Simulation summary

formula, symmetry, case, observed, functional, volume [Å³ per atom]
monoclinic NbWCu2Al4, C2, -, -, HSE06, 14.7
trigonal PbWS2Se2, P-3m1, -, -, rev-vdW-DF2, 22.2
tetragonal Ca2HfTiO6, P4/mbm, -, -, r²SCAN, 12.1
hexagonal W2InC, P63/mmc, -, -, PET-OMat-S (machine-learned potential), 14.9
Ag9Al5Cd, R3, -, -, r²SCAN, 18.4
monoclinic HgPb2SnS4, C2/m, -, -, LDA, 23.0
Si3Ge4, C2/m, at 4 GPa, -, Tersoff (force field), 20.6
hexagonal Kr (krypton), P63/mmc, -, -, LDA, 37.8
Ca3Ag2Sn2P4, P-3m1, -, -, rev-vdW-DF2, 23.5
TaNb5C3Te6, Cm, -, -, HSE06+D3(BJ), 18.5
Sc2Rh4ZnGe, R-3m, -, -, r2SCAN+rVV10, 14.6
orthorhombic ZnSnAs2 (zinc tin arsenide), Amm2, -, ZnSnAs2 (I-42d): volume 25.04 Å³/atom (diffraction), PET-OMAD-S (machine-learned potential), 25.1